{"compound": "rutile titanium dioxide", "system": "under uniaxial strain of -2% in the [001] direction", "method": "MACE-MPA-0 (machine-learned potential)", "cell volume per atom [A^3/atom]": 10.6, "experiment": "unstrained TiO2 (P42/mnm): volume = 10.39 Å³/atom (diffraction)"}
{"compound": "rhombohedral Na2Cl3", "space_group": "R-3c", "method": "MACE-MPA-0 (machine-learned potential)", "remark": "doubtful: it relaxed to a cell whose proportions differ from the given one's by over 8%", "cell volume per atom [A^3/atom]": 25.8}
{"compound": "CoPd3Ge2Si2", "space_group": "Pm", "method": "MACE-MPA-0 (machine-learned potential)", "cell volume per atom [A^3/atom]": 14.7}
{"compound": "epsilon-FeSi", "space_group": "P213", "method": "SevenNet-0 (machine-learned potential)", "cell volume per atom [A^3/atom]": 11.0}
{"compound": "Ge3Sn", "space_group": "P-4m2", "method": "r2SCAN meta-GGA", "cell volume per atom [A^3/atom]": 25.8}
{"compound": "Si2GeO6", "space_group": "C222", "method": "WC", "cell volume per atom [A^3/atom]": 14.6}
{"compound": "orthorhombic MgGeSb2", "space_group": "Pna21", "method": "BLYP+D3", "cell volume per atom [A^3/atom]": 32.4}
{"compound": "rhombohedral Ta4Mo2RuCo", "space_group": "R-3m", "system": "+2% biaxial strain parallel to (0001)", "method": "MACE-MPA-0 (machine-learned potential)", "cell volume per atom [A^3/atom]": 16.3}